Ti2IrNiGe2(100) slab (Pmn21, No. 31), 7.7 Å slab
functional: GGA-PBE
WF: 4.42 eV

B1 NbC(110) slab, 11.0 Å slab
functional: GGA-PBEsol
WF: 3.97 eV
experiment: NbC (Fm-3m): work function 3.8 eV

Fe2AsI (P4mm), sheet, 2 layers
functional: LDA
remark: doubtful
WF: 5.28 eV

AgCrTe2(11-20) slab (R3m, No. 160), 6.2 Å slab
functional: r²SCAN
WF: 5.09 eV

CrP, (001) film, about 9 Å thick
functional: GGA-PBEsol
remark: doubtful
WF: 4.95 eV

fcc Ir (Fm-3m), (110) surface, 4.1 Å film
functional: optB88-vdW
WF: 5.11 eV
experiment: work function 5.42 eV (single crystal, (110) face, recommended value from a review of measurements)

TiGeSi(001) slab (C2/c, No. 15), 10.8 Å slab
functional: r²SCAN
WF: 3.92 eV

TaNbRu2(110) slab (P4/mmm, No. 123), 6.4 Å slab
functional: rVV10
WF: 4.81 eV

Pt(110) slab, 20.8 Å slab
functional: r2SCAN+rVV10
WF: 5.34 eV
experiment: work function 5.4 eV ((110) face)

MoO2 (Fd-3m), (001) surface, 4.1 Å film
functional: r2SCAN+rVV10
WF: 5.05 eV
experiment: MoO2 (monoclinic distorted rutile, P21/c): work function 5.15 eV (VLEED)

VCoNiSi3(11-20) slab (R3m, No. 160), 5.7 Å slab
functional: GGA-PBEsol
WF: 4.64 eV

Hf2TaNbC4 (P4/mmm), (110) surface, 6.8 Å film
functional: RPBE
WF: 2.98 eV